Computed values

| Formula | System | measured | Theory | Remark | Highest Γ-point phonon frequency [cm-1] |
|---|---|---|---|---|---|
| trigonal Te | biaxially strained by -0.8% in the (0001) plane | unstrained Te (crystalline tellurium (helical chains), P3121): highest zone-centre phonon = 144 cm⁻¹ (Raman spectroscopy) | r²SCAN+D3(BJ) | without LO-TO splitting | 137 |